formula; symmetry; case; theory; remark; result; observed
Ge2Si5C5; Cm; -; MACE-MPA-0 (machine-learned potential); doubtful: it relaxed to a cell whose proportions differ from the given one's by over 8%; "shear modulus (Hill average) 50.86 GPa; Young's modulus (Hill average) 135.5 GPa"; -
anhydrite (CaSO4); Cmcm; [100] axis strained uniaxially by -1.6%; r2SCAN; -; "hole mass (harmonic mean over directions) 3.276 m_e; energy relative to the unstrained cell 1.757 meV/atom; uniaxial stress, positive in tension -2.361 GPa"; -
In2S3; Cc; -; LDA; -; calculated smallest direct gap 1.396 eV; In2S3 (β, tetragonal, spinel type, I41/amd): smallest direct gap 2.03 eV
SrSnS2; Pmm2; -; PW91; -; volume 26.8 Å³/atom; -
W2PtSi5; P4/mmm; -; PW91; -; density of states within about 0.2 eV of the Fermi level 0.706 states/eV per atom; -
CoNi4Si10; Immm; -; PBEsol; -; "lattice constant a 3.800 Å; lattice constant b 5.340 Å; lattice constant c 19.00 Å; density 4.951 g/cm³; mean distance to the nearest neighbour 2.306 Å; shortest distance from Si to its first shell of neighbours 2.294 Å"; -
Si2N2O; Cmc2_1; [001] axis strained uniaxially by -1%; PBEsol; -; static dielectric constant 6.2; Si2N2O (Cmc21): static permittivity 6.1 (ceramic, sintered with lithium oxide additive)
S; P3221; +1.5% uniaxial strain along [1-100]; HSE06; -; calculated smallest direct gap 3.204 eV; -
W2MoO9; Cmmm; [001] axis strained uniaxially by -0.75%; MACE-MPA-0 (machine-learned potential); -; "energy relative to the unstrained cell 1.400 meV/atom; uniaxial stress, positive in tension -3.868 GPa"; -
Hf2TiVO8; Cm; -; PBE+U; -; magnetic moment 0.08 μB/atom; -
InPNi2O6; R3; -; PBEsol; -; "largest spin moment on one atom 1.394 μB; hole mass (harmonic mean over directions) 2.909 m_e"; -
Sc2Ge2Te5; P3m1; P3m1 ordering, 29% unlike pairs; rev-vdW-DF2; -; "density of states within about 0.4 eV of the Fermi level 0.415 states/eV per atom; energy relative to the P-3m1 order 29.02 meV/atom"; -
H; Cmce; -; rev-vdW-DF2; -; energy relative to the I4/mmm structure -1.15 meV/atom; -
ZrTiO4; Cmmm; biaxial ε∥ = -1%, (001) plane; GW (G0W0 from PBEsol); -; calculated band gap 3.53 eV; unstrained ZrTiO4 (alloy, Pbcn): band gap 3.65 eV (diffuse reflectance at room temperature)
Sb2S3; -; sheet; PBEsol; -; "mean distance to the nearest neighbour 2.510 Å; height between the outermost atoms 4.956 Å; lattice constant a 3.807 Å; lattice constant b 10.74 Å; mean distance from the S site to its first shell of neighbours 2.754 Å"; -
β-WB; Cmcm; [001] axis strained uniaxially by +0.75%; r2SCAN; -; "lattice constant a 3.159 Å; lattice constant b 8.440 Å; lattice constant c 3.123 Å; density 15.53 g/cm³; mean distance to the nearest neighbour 2.103 Å; shortest distance from B to its first shell of neighbours 1.876 Å"; "WB (Cmcm): a = 3.135, b = 8.454, c = 3.066 Å (on the paper's own axes); unstrained WB (β, Cmcm): density 16 g/cm³"
ZB InAs; -; biaxial ε∥ = -0.8%, (001) plane; GFN1-xTB (tight binding); without LO-TO splitting; highest zone-center phonon 231 cm-1; unstrained InAs (F-43m): highest zone-centre phonon 216.3 cm⁻¹ (Raman line scan)
In3GaN4; Pm; -; PBEsol; -; formation energy -0.11 eV/atom; -
A-type Y2O3; -; -; PBE; -; static dielectric constant 21.8; Y2O3 (Ia-3): static permittivity 15 (gate dielectric)
SnGe; P6_3/mmc; -; SevenNet-0 (machine-learned potential); -; volume 25.4 Å³/atom; -
CeGdCuO4; Cmcm; -; r2SCAN; -; magnetic moment 1.08 μB/atom; -
B3 AlP; -; biaxial ε∥ = +2%, (111) plane; vdW-DF2; -; volume 22.7 Å³/atom; -
YSc2GaN4; R3m; -; PBE; -; "density 5.339 g/cm³; mean distance to the nearest neighbour 2.257 Å; lattice constant a 3.246 Å; lattice constant c 31.15 Å; mean distance from the Ga site to its 6 nearest neighbours 2.217 Å"; -
HfB2; P6/mmm; fixed NbB2 cell; TPSS; -; density of states within about 0.2 eV of the Fermi level 0.092 states/eV per atom; -